Computed values

When AgIn5 (Cmmm) is calculated with TM, the calculated band gap is 0.0 eV. We ran HISS on Zr2Nb2B3 (C2/m) and found that its calculated band gap is 0.0 eV. We ran HSE06+D3 on SiF4 (C2/c) and found that its calculated band gap is 10.3 eV. We ran HSE on Hf3ZnO (Cmcm) (on the lattice of Hf3NiO) and found that its calculated band gap is 0.0 eV. We ran GW (G₀W₀@HSE06) on AlB6As7 (R3) and found that its calculated band gap is 2.1 eV. When Hf2NbMo3 (R-3m) (under biaxial strain of +2% in the (0001) plane) is calculated with GW (G₀W₀@PBEsol), the calculated band gap is 0.0 eV. When Cs2InH4F (P4/mmm) is calculated with HSE, the calculated band gap is 2.0 eV. Measurements on InP (P63mc) find a band gap of 1.42 eV (nanostructure, 300 K, photoluminescence). We ran HSE on WZ InP and found that its calculated band gap is 1.5 eV. When Ag4SnSiS6 (Cm) (shear strain of +4.5% between the [100] and [010] directions) is calculated with HSE, the calculated band gap is 1.0 eV. When Al0.5In0.5P (alloy, F-43m) is measured, the smallest direct gap is 2.69 eV (film, 5 K). When InAlP2 (P3m1) is calculated with DSH, the calculated band gap is 2.3 eV. We ran HSE on KTlInTiCl6 (R3) and found that its calculated band gap is 2.6 eV. When InC4O2F2 (P-1) is calculated with HSEsol, the calculated band gap is 2.1 eV.